PBEsol run on MgLaZnIn [F-43m] finished: mean atomic volume = 23.7 Å³ per atom
HSE06 run on double perovskite La2FeCoO6 [No. 148] finished: mean atomic volume = 11.4 Å³ per atom
PBEsol run on Mo6CoRh intermetallic [No. 200] finished: mean atomic volume = 14.6 Å³ per atom
r2SCAN run on Sc3RhCo2 intermetallic [No. 123] finished: mean atomic volume = 15.8 Å³ per atom
MACE-MPA-0 (machine-learned potential) run on PtAgCu2 intermetallic [No. 139] finished: mean atomic volume = 14.4 Å³ per atom
r2SCAN run on CsRb2Na15As6 (cesium rubidium sodium arsenide) [No. 157] finished: mean atomic volume = 29.2 Å³ per atom
PBEsol run on NbAu2 intermetallic [No. 139] finished: mean atomic volume = 16.9 Å³ per atom [measured: NbAu2 (P6/mmm): volume 16.89 Å³/atom (diffraction)]
r2SCAN+D3(BJ) run on In2AlTe3 (indium aluminum telluride) [No. 12] finished: mean atomic volume = 34.3 Å³ per atom
PBEsol run on HfGaTl2 [Fmmm] finished: mean atomic volume = 21.0 Å³ per atom
PET-OMat-S (machine-learned potential) run on InSnSb (indium tin antimonide) [No. 216] finished: mean atomic volume = 33.7 Å³ per atom
r2SCAN run on Ag2Cu5 intermetallic [No. 139] finished: mean atomic volume = 13.1 Å³ per atom
r2SCAN+rVV10 run on ilmenite SnTiO3 finished: mean atomic volume = 15.2 Å³ per atom